DFT results

Crystal	Space group	System	Theory	Remark	Volume [Å3/atom]	observed
VMnFeGa	P-43m	-	r2SCAN	doubtful: the run may have ended in a false, metastable or unconverged electronic or spin state	13.4	-
C6H12	P21/c	2 GPa	PET-OMat-S+D3(BJ) (machine-learned potential)	-	6.6	C6H12 (P21/c) at ambient pressure: volume 8.02 Å³/atom (110 K, diffraction)
Ca2TiO4	P4122	-	PBEsol	-	13.4	-
NaAlSiO4	I-4	-	vdW-DF2	-	13.9	NaAlSiO4 (P32): volume 13.44 Å³/atom (300 K, diffraction)